Compound & Symmetry & Case & Theory & Remark & Result & experiment \\
\hline
Ni4GeSi & P-6m2 & - & r2SCAN & - & density of states within about 0.2 eV of the Fermi energy 0.563 states/eV per atom & - \\
ScBi2AlO6 & R3 & +3% biaxial strain in the (0001) plane, other dimensions held & PBE & - & harmonic average of the effective mass of holes over crystal directions 3.538 mₑ; strain energy 19.37 meV per atom; average in-plane normal stress (+ tensile, − compressive) 7.693 GPa & - \\
2H-WSe2 & P63/mmc & -1.6% uniaxial strain along [1-100] & vdW-DF-cx & without LO-TO splitting & highest-frequency Γ mode without LO–TO splitting 302 1/cm & unstrained WSe2 (P63/mmc): highest zone-centre phonon = 310 cm⁻¹ (resonant Raman scattering) \\
Co$_{4}$Ge$_{2}$NiO$_{8}$Pd & C2/m & - & PBE & - & avg. NN distance at the Ge site (2 neighbors) 2.060 Å & - \\
B1 BrNa & - & biaxially strained by -3.6% in the (001) plane & PBEsol & - & harmonic average of the effective mass of holes over crystal directions 0.902 mₑ; strain energy 12.75 meV per atom; average in-plane normal stress (+ tensile, − compressive) -2.383 GPa & - \\
NbSi$_{4}$Ti & F222 & at a pressure of 2.5 GPa & PBE & - & density of states within about 0.2 eV of the Fermi energy 0.258 states/eV per atom & - \\
CoMg$_{3}$O$_{8}$Si$_{2}$ & Pmc2$_{1}$ & - & PBEsol & doubtful & density of states within about 0.4 eV of the Fermi energy 0.260 states/eV per atom; spin polarisation near the Fermi level -99.96 % & - \\
AlAuLa & P6$_{3}$/mmc & - & PBEsol & - & density of states within about 0.2 eV of the Fermi energy 1.033 states/eV per atom & - \\
N$_{2}$SiZn & P3m1 & biaxially strained by +1.5% in the (0001) plane & PBE & - & lattice strain perpendicular to the (0001) planes -0.625 % & - \\
Ge$_{2}$HfSi$_{2}$V$_{2}$Zr & Pmm2 & -0.75% strain applied along the [001] axis & PET-OMAD-S (machine-learned potential) & - & strain energy 0.276 meV per atom; uniaxial stress σ (positive in tension) -0.759 GPa & - \\
beta-AlNi & - & - & PET-OMAD-S (machine-learned potential) & - & Hill-averaged shear modulus G$_{H}$ 61.54 GPa; Young's modulus (Voigt–Reuss–Hill average) 163.1 GPa; ΔE relative to the CuPt-type structure -231.8 meV per atom; Poisson's ratio (Hill) 0.325; longitudinal wave velocity of the polycrystalline aggregate 6.262 km s⁻¹; polycrystalline transverse sound velocity 3.186 km s⁻¹ & shear modulus = 71.5 GPa (B2, 298 K), Young's modulus = 184 GPa (B2, 298 K), Poisson's ratio = 0.313 (298 K) \\
BiO$_{8}$Tl$_{2}$V$_{3}$ & C2/m & - & PBE+U & - & magnetization M 0.0 μ_B/atom & - \\
InLiSe & P4/mmm & - & PBE & - & ΔE$_{f}$ -0.5 eV per atom & - \\
zinc blende SZn & F$\bar{4}$3m & biaxially strained by +1.5% in the (001) plane & Stillinger-Weber (force field) & - & cell volume per atom 20 Å³/atom & unstrained SZn (F-43m): volume = 19.78 Å³/atom (diffraction) \\
As$_{2}$GaIn$_{2}$Sb & P3m1 & - & PBEsol & - & mass per unit volume 5.566 g/cm^3; ⟨d$_{NN}$⟩ 2.584 Å; lattice parameter a 4.306 Å; cell length c 10.61 Å; avg. NN distance at the As site (4 neighbors) 2.593 Å & - \\
NbWVSi6 & I4mm & - & PBE & - & ΔE$_{f}$ -0.4 eV per atom & - \\
TiVP2S6 & - & sheet, +0.8% biaxial strain in its plane & LDA & - & theoretical band gap E$_{g}$ 0.0 eV & - \\
CoFeSi$_{4}$ & R$\bar{3}$m & at a pressure of 5 GPa & RPBE & - & density of states within about 0.2 eV of the Fermi energy 0.568 states/eV per atom & - \\
CuPt-ordered AlAs$_{2}$Ga & R3m & at a pressure of 0.5 GPa & GW (G0W0@PBEsol) & - & theoretical minimum vertical band gap 1.496 eV & - \\
KNbO3 & P4mm & - & PBEsol & - & ΔE$_{f}$ -2.6 eV per atom & KNbO3 (orthorhombic perovskite, Amm2): formation enthalpy = -1336 kJ/mol, or -2.769 eV/atom (powder, 298 K, oxide melt solution calorimetry with thermochemical cycle) \\
Na$_{2}$O$_{6}$Si$_{2}$Zn & Fdd2 & +2.25% strain applied along the [010] axis & PBE & - & strain energy 1.524 meV per atom; uniaxial stress σ (positive in tension) 1.727 GPa & - \\
AgCuInSn & Pmn2$_{1}$ & - & PBEsol & - & cell volume per atom 20 Å³/atom & - \\
O$_{8}$TiZr$_{3}$ & I$\bar{4}$2m & biaxially strained by +1.5% in the (001) plane & r2SCANh & - & theoretical minimum vertical band gap 4.700 eV & - \\
rhombohedral ordered Al0.5InGa0.5O3 & R3, No. 146 & - & PBE & - & cell volume per atom 11 Å³/atom & - \\
Hg$_{4}$SSe$_{2}$Te & P$\bar{4}$2m & - & PBEsol & - & incompressibility 50 GPa & - \\
Mg$_{2}$O$_{6}$SiTi & R3 & -3.6% strain applied along the [0001] axis & PBEsol & doubtful & effective mass of electrons 2.16 mₑ & - \\
cubic Sn$_{3}$Y & - & - & optB88-vdW & - & Poisson's ratio (Hill) 0.375; longitudinal wave velocity of the polycrystalline aggregate 3.367 km s⁻¹; polycrystalline transverse sound velocity 1.506 km s⁻¹; Debye characteristic temperature from elastic data 170.0 K & Debye temperature = 210 K (calorimetric) \\
GaAlN2 & P3m1 & +3.6% uniaxial strain along [1-100], other dimensions held & HSE06@PBE & - & theoretical minimum vertical band gap 3.530 eV & - \\
rock salt MgS & - & -1% strain applied along the [001] axis & PBEsol & without LO-TO splitting & highest-frequency Γ mode without LO–TO splitting 269 1/cm & unstrained MgS (Fm-3m): highest zone-centre phonon = 240 cm⁻¹ (infrared spectroscopy) \\
K2CO3 & P63/mmc & - & PBE & - & theoretical minimum vertical band gap 3.301 eV & - \\
cubic BaMoO$_{3}$ & - & at a pressure of 2 GPa & PBE & - & cell volume per atom 13 Å³/atom & - \\
Al$_{3}$PSb$_{2}$ & P3m1 & - & PBEsol & - & ΔE$_{f}$ -0.2 eV per atom & - \\